compound	symmetry	system	method	remark	result	measured
Ga$_2$NbTiAs$_2$	P4mm	-	PET-OMAD-S (machine-learned potential)	-	Hill-averaged shear modulus G$_H$ 59.77 GPa; modulus of elasticity (Hill average) 153.8 GPa; c$_{11}$ 181.4 GPa; c$_{12}$ 104.4 GPa; c$_{13}$ 75.98 GPa; c$_{33}$ 204.8 GPa	-
Cd$_4$STe$_3$	R3m	-	Stillinger-Weber (force field)	-	Hill-averaged shear modulus G$_H$ 23.10 GPa; modulus of elasticity (Hill average) 59.47 GPa; c$_{11}$ 79.48 GPa; c$_{12}$ 31.54 GPa; c$_{13}$ 28.54 GPa; c$_{33}$ 83.55 GPa	-
AlSe$_2$	P$\bar{1}$	-	r²SCAN+D3(BJ)	-	Hill-averaged shear modulus G$_H$ 12.94 GPa; modulus of elasticity (Hill average) 32.27 GPa; Hill-averaged Poisson ratio 0.247	-
Pd$_5$Ni$_2$	C2/m	-	EAM (force field)	-	Hill-averaged shear modulus G$_H$ 50.01 GPa; modulus of elasticity (Hill average) 137.3 GPa; Hill-averaged Poisson ratio 0.373; longitudinal wave velocity of the polycrystalline aggregate 4.714 km s⁻¹; polycrystalline transverse sound velocity 2.124 km s⁻¹; elastic-constant Debye temperature T$_D$ 296.6 K	-
TaNa$_2$CsSe$_4$	I$\bar{4}$2m	-	PET-MAD-S 1.6+D3(BJ) (machine-learned potential)	-	Hill-averaged shear modulus G$_H$ 5.84 GPa; modulus of elasticity (Hill average) 16.08 GPa; c$_{11}$ 41.13 GPa; c$_{12}$ 19.24 GPa; c$_{13}$ 12.18 GPa; c$_{33}$ 30.08 GPa	-
Pb$_2$Zn$_2$SbPAs$_2$	P1	-	PET-OMAD-S (machine-learned potential)	-	Hill-averaged shear modulus G$_H$ 19.44 GPa; modulus of elasticity (Hill average) 51.01 GPa; Hill-averaged Poisson ratio 0.312; longitudinal wave velocity of the polycrystalline aggregate 3.294 km s⁻¹; polycrystalline transverse sound velocity 1.721 km s⁻¹; elastic-constant Debye temperature T$_D$ 191.5 K	-
Bi$_2$Sr$_4$S	I4/mmm	-	PBEsol	-	Hill-averaged shear modulus G$_H$ 19.99 GPa; modulus of elasticity (Hill average) 50.17 GPa; Hill-averaged Poisson ratio 0.255; longitudinal wave velocity of the polycrystalline aggregate 3.427 km s⁻¹; polycrystalline transverse sound velocity 1.966 km s⁻¹	-
Kr	P63/mmc	-	rVV10	-	Hill-averaged shear modulus G$_H$ 2.69 GPa; modulus of elasticity (Hill average) 6.92 GPa; E − E$_{fcc}$ -0.02 meV atom⁻¹; Hill-averaged Poisson ratio 0.285	-
BiAu$_2$Cs$_4$P	Amm2	-	PET-OMat-S (machine-learned potential)	-	Hill-averaged shear modulus G$_H$ 3.73 GPa; modulus of elasticity (Hill average) 10.21 GPa; Hill-averaged Poisson ratio 0.371; longitudinal wave velocity of the polycrystalline aggregate 1.771 km s⁻¹; polycrystalline transverse sound velocity 0.803 km s⁻¹; elastic-constant Debye temperature T$_D$ 77.63 K	-
RbMg4PAs2	P4/mmm	on the lattice of CsMg4PAs2	PBEsol	-	Hill-averaged shear modulus G$_H$ 13.95 GPa; modulus of elasticity (Hill average) 35.28 GPa; c$_{11}$ 79.80 GPa; c$_{12}$ 12.22 GPa; c$_{13}$ 5.60 GPa	-
wurtzite mercury telluride	-	-	Stillinger-Weber (force field)	-	Hill-averaged shear modulus G$_H$ 14.44 GPa; modulus of elasticity (Hill average) 38.89 GPa; c$_{11}$ 62.67 GPa; c$_{12}$ 33.65 GPa; c$_{13}$ 30.61 GPa; c$_{33}$ 65.70 GPa	HgTe (F-43m): shear modulus = 14.7 GPa, Young's modulus = 39.4 GPa (290 K, Hill average from single-crystal stiffnesses)
NbTa$_2$SiC$_4$	P3m1	-	PET-OMAD-S (machine-learned potential)	-	Hill-averaged shear modulus G$_H$ 72.94 GPa; modulus of elasticity (Hill average) 196.1 GPa; c$_{11}$ 317.9 GPa; c$_{12}$ 144.2 GPa; c$_{13}$ 148.5 GPa; c$_{33}$ 373.7 GPa	-
CrMnAl2	P4/mmm	-	HSE06	doubtful	Hill-averaged shear modulus G$_H$ 64.05 GPa; modulus of elasticity (Hill average) 125.1 GPa; c$_{11}$ 153.3 GPa; c$_{12}$ -16.53 GPa; c$_{13}$ 15.31 GPa; c$_{33}$ 51.21 GPa	-
TaRbBr$_6$	R$\bar{3}$m	-	PBEsol	-	Hill-averaged shear modulus G$_H$ 3.10 GPa; modulus of elasticity (Hill average) 8.35 GPa; c$_{11}$ 9.24 GPa; c$_{12}$ 7.09 GPa; c$_{13}$ 7.61 GPa	-
PbHgCu$_2$S$_4$	I$\bar{4}$2m	-	PET-MAD-S 1.6 (machine-learned potential)	-	Hill-averaged shear modulus G$_H$ 20.72 GPa; modulus of elasticity (Hill average) 56.17 GPa; c$_{11}$ 79.83 GPa; c$_{12}$ 56.27 GPa; c$_{13}$ 57.48 GPa; c$_{33}$ 82.43 GPa	-
In$_2$B$_2$PAsSb$_2$	Amm2	-	MACE-MPA-0 (machine-learned potential)	-	Hill-averaged shear modulus G$_H$ 10.34 GPa; modulus of elasticity (Hill average) 28.80 GPa; Hill-averaged Poisson ratio 0.393; longitudinal wave velocity of the polycrystalline aggregate 3.223 km s⁻¹; polycrystalline transverse sound velocity 1.354 km s⁻¹; elastic-constant Debye temperature T$_D$ 162.4 K	-